Computed values

When TaWMo2P4 (Fmm2) is calculated with MS0, the E_form is -0.54 eV atom⁻¹.
We ran PBEsol on Ba2CaSe3 (P-3m1) and found that its mean atomic volume is 31.7 Å^3/atom.
When RhAl2 (Cmcm) is calculated with r2SCAN, the unit-cell parameter a is 3.605 angstrom, the cell parameter along the b axis is 11.95 angstrom, the lattice parameter c is 3.896 angstrom, the density ρ is 6.209 g/cm³ and the mean nearest-neighbour (NN) spacing is 2.591 angstrom.
When magnesium tungstate (C2/c) is calculated with r2SCAN+rVV10, the mean atomic volume is 11.7 Å^3/atom. When MgWO4 (P2/c) is measured, the volume is 11.00 Å³/atom (diffraction).
When MoNi3Al2 (P4/mmm) is calculated with PBEsol+SOC, the calculated energy band gap is 0.00 eV.
When alpha-lithium oxide (+6.75% shear strain between [001] and [110]) is calculated with LDA, the E(ε) − E(0) is 7.280 meV per atom and the shear stress component is 4.516 GPa.
We ran r2SCAN on K2HgSnSe4 (I-42m) (at 2 GPa) (remark: without LO-TO splitting) and found that its highest-frequency Γ mode without LO–TO splitting is 244 cm^-1.
When HfSeTe (P3m1) is calculated with HSE06+D3(BJ), the density of states within about 0.2 eV of the Fermi energy is 0.149 states/eV per atom.